With HSE06, we obtain for LiOsCl6 (R-3) a mean distance to the nearest neighbour of 2.344 Å, a lattice constant a of 6.258 Å, a lattice constant c of 16.88 Å and a mean distance from the Cl site to its 2 nearest neighbours of 2.472 Å.
Calculations on Lu2O2S (P-3m1) with MACE-MPA-0 (machine-learned potential) yield an energy of formation of -3.4 eV/atom.
With BEEF-vdW, we obtain for rock-salt ZrN a calculated band gap of 0.0 eV. In the lab, ZrN (Fm-3m) shows a band gap of 0 eV (a metal, no gap).
With MACE-MPA-0 (machine-learned potential), we obtain for Ba1 In1 Ni4 O7 (F$\bar{4}$3m) a volume of 13 Å³/atom.
Calculations on Ag1 Al1 Mo1 Pt1 (F$\bar{4}$3m) with HSE06 yield a net moment of 0.5 μB/atom.
With PET-OMat-S+D3(BJ) (machine-learned potential), we obtain for Cd1 Hf1 K1 S4 Tl1 (I222) an energy of formation of -1.1 eV/atom.
Calculations on SrCaZr2O6 (P4/mmm) with evGW0@r²SCAN yield a calculated band gap of 5.4 eV.
With r²SCAN+SOC, we obtain for Ca2 F2 Te1 (P$\bar{3}$m1) (-1.5% biaxial strain in (11$\bar{2}$0), no Poisson relaxation) a mean electron mass of 0.56 m_e.
With PET-OMat-S (machine-learned potential), we obtain for Al5 Co2 Cu1 Ni2 (Amm2) a volume of 12 Å³/atom.
Calculations on C$_{10}$H$_6$O$_6$ (C2/c) (4.5 GPa) with LDA yield a calculated band gap of 2.1 eV.
With PBEsol, we obtain for Cu9 Pd2 Pt1 (P4/mmm) a density of states within about 0.4 eV of the Fermi level of 0.432 states/eV per atom.
Calculations on C1 Ga2 Mn6 (Fm$\bar{3}$m) with PET-OMat-S (machine-learned potential) yield an energy of formation of -0.1 eV/atom.
Calculations on Li1 Se2 V1 (R3m) (+1.5% biaxial strain in (0001), no Poisson relaxation) with r2SCAN yield a mean electron mass of 0.99 m_e.
Calculations on elpasolite Cs$_2$KVF$_6$ with MACE-MPA-0 (machine-learned potential) yield a volume of 20 Å³/atom. In experiments on it, the volume is 18.51 Å³/atom (diffraction).
Calculations on B1 Ca1 Mg2 N3 (P6$_3$/mmc) with TM yield a density of states within about 0.4 eV of the Fermi level of 0.207 states/eV per atom.
With BLYP, we obtain for B1 Ta1 W1 (P4/mbm) a volume of 14 Å³/atom.
Calculations on S (P3$_2$21) ((11$\bar{2}$0)-plane biaxial strain: +1.5%) with rev-vdW-DF2 (remark: doubtful: it relaxed to a cell whose proportions differ from the given one's by over 8%) yield a hole mass (harmonic mean over directions) of 1.457 m_e, an energy relative to the unstrained cell of 2.376 meV/atom and a mean in-plane stress, positive in tension of 1.060 GPa.
Calculations on As2 Co1 Re1 (P6$_3$/mmc) with RPA@r²SCAN yield an energy of formation of 0.0 eV/atom.
With PBEsol, we obtain for Hf1 Ir4 Ti1 Zn2 (I$\bar{4}$m2) a density of states within about 0.4 eV of the Fermi level of 0.373 states/eV per atom.
With r2SCAN, we obtain for P2 Pt8 Sb1 (C2/m) a density of states within about 0.4 eV of the Fermi level of 0.391 states/eV per atom.
With PBEsol, we obtain for ordered Cr$_2$Al$_{0.5}$Ga$_{0.5}$ (Cmmm) a volume of 12 Å³/atom.
Calculations on Al5 As4 In1 Sb2 (P3m1) with PET-OMAD-S (machine-learned potential) yield a shear modulus (Hill average) of 28.19 GPa, a Young's modulus (Hill average) of 72.75 GPa, an elastic constant C11 of 93.89 GPa, an elastic constant C12 of 42.42 GPa, an elastic constant C13 of 32.21 GPa and an elastic constant C33 of 120.7 GPa.
With HSEsol, we obtain for Co1 Rh1 (Pnma) (with the lattice vectors of CoNi) (remark: doubtful: it relaxed to a cell whose proportions differ from the given one's by over 8%) a density of states within about 0.2 eV of the Fermi level of 0.465 states/eV per atom, a spin polarisation near the Fermi level of -75.76 % and a largest spin moment on one atom of 2.176 μB.
Calculations on Zr2SnSe6 (C2/m) with BEEF-vdW yield a calculated smallest direct gap of 0.810 eV.
With WC, we obtain for Al1 Ga2 N4 Sc1 (Pmm2) a hole mass (harmonic mean over directions) of 1.433 m_e.
Calculations on 211 MAX phase Nb$_2$AlC with r2SCAN yield a lattice constant a of 3.102 Å, a lattice constant c of 13.94 Å, a density of 6.428 g/cm³, a mean distance to the nearest neighbour of 2.354 Å, a shortest distance from C to its first shell of neighbours of 2.184 Å and a longest distance from C to its first shell of neighbours of 2.184 Å. In the lab, it shows a = 3.107, c = 13.888 Å (X-ray diffraction) and a density of 6.34 g/cm³ (polycrystal).
With SevenNet-0 (machine-learned potential), we obtain for In2 Sn7 (P$\bar{3}$1m) a volume of 28 Å³/atom.
With PBEsol, we obtain for O6 Sr2 U1 Zn1 (Fm$\bar{3}$m) a shear modulus (Hill average) of 47.42 GPa, a Young's modulus (Hill average) of 126.7 GPa, an elastic constant C11 of 198.7 GPa, an elastic constant C12 of 93.36 GPa and an elastic constant C44 of 44.21 GPa.
Calculations on Br4 C6 O6 Ru2 (C2/m) (8 GPa) with r²SCAN+D3(BJ)-ATM yield a volume of 15 Å³/atom.
Calculations on Cu1 In4 Ni5 (P4/mmm) with N12 yield a density of states within about 0.2 eV of the Fermi level of 0.463 states/eV per atom.
With HSE06, we obtain for NaFeO6I (P312) (at 5 GPa) a net moment of 0.2 μB/atom.
Calculations on Hg2 Mg1 Se4 Zn1 (Aem2) with PET-MAD-S 1.6 (machine-learned potential) yield an energy of formation of -0.7 eV/atom.